crystal, space group, case, lab value, functional, atomic volume [Å³/atom]
silver bismuth telluride (AgBiTe2), #166, started as P-3m1, AgBiTe2 (P-3m1): volume = 29.89 Å³/atom (diffraction), r²SCAN+rVV10, 29.1
Pd1 Te5, #12, -, -, PET-OMat-S (machine-learned potential), 29.5
Cu3 V1, #194, -, -, hybrid DFT (HSE06), 13.1
MgTi4Ag2Zn, R-3m, -, -, PET-OMat-S (machine-learned potential), 17.5
As2 N2 Ni1 Sn1 Th2, #115, -, -, rSCAN, 19.0
Hf3 Pt1 Se8, #164, -, -, r²SCAN+D3(BJ), 24.2
LaCuTa2O7Cl, P4/mmm, -, -, DFT (r2SCAN), 14.7
Ni3 Pt1 Y4, #139, -, -, DFT-PBEsol, 19.1
As2 Ga3 P1, #119, -, -, DFT (LDA), 21.3
Cd8SeS3Te4, Pm, at 2 GPa, -, PET-MAD-S 1.6 (machine-learned potential), 29.2
Bi1 Hf2 K1 O6, #146, -, -, optB88-vdW, 14.2
Al1 Mg1 Ni2, #194, -, -, SCAN, 13.5
Ba2 Co1 Li1 N1, #123, -, -, r²SCAN+rVV10, 23.9
Cd2As3I, C2/c, -1% biaxial strain in the (010) plane, unstrained Cd2As3I (C2/c): volume = 26.35 Å³/atom (diffraction), DFT-PBEsol, 26.0
S1 Sc6 Sn1 Te4, #12, -, -, DFT (r2SCAN), 24.2
Sc2 Si1 Te5 Y3, #12, -0.8% biaxial strain in the (010) plane, -, hybrid DFT (HSE06), 29.0
LaY2In3Se6, C2/c, -, -, PET-OMat-S (machine-learned potential), 30.0
As2 La4 S1 Se2, #12, -, -, DFT-PBEsol, 27.2
C4H7BrClNS2, #9, -, -, DFT-PBEsol, 13.5
Os1 Pb1 Sn1, #46, -, -, PET-OMat-S (machine-learned potential), 21.4
BaAu2SiS3Se, P1, -, -, DFT (r2SCAN), 25.5
AgCu2PO4, I-42m, -, -, MACE-MPA-0 (machine-learned potential), 12.5
S2 Se2 Ti1 Zr1, #10, +1.5% biaxial strain in the (100) plane, -, rev-vdW-DF2, 22.5
Ca1 Ga4 O7, #15, +1.5% uniaxial strain along [010], unstrained Ca1 Ga4 O7 (C2/c): volume = 13.36 Å³/atom (diffraction), PET-OMAD-S+D3(BJ) (machine-learned potential), 13.4